Calculated properties

1. SnSSe in Cmc21: HSE06+D3 theoretical band gap 1.57 eV [experiment: SnSSe (alloy, P-3m1): band gap = 1.59 eV (nanostructure, diffuse reflectance)]
2. NbMnGaC in P-6m2: PBEsol+DMFT theoretical band gap 0.00 eV
3. hexagonal zirconium ruthenium aluminum carbide Zr4RuAlC2 in No. 187: vdW-DF2 theoretical band gap 0.00 eV
4. tetragonal zirconium nickel germanide ZrNiGe4 in No. 123: HSE06 theoretical band gap 0.00 eV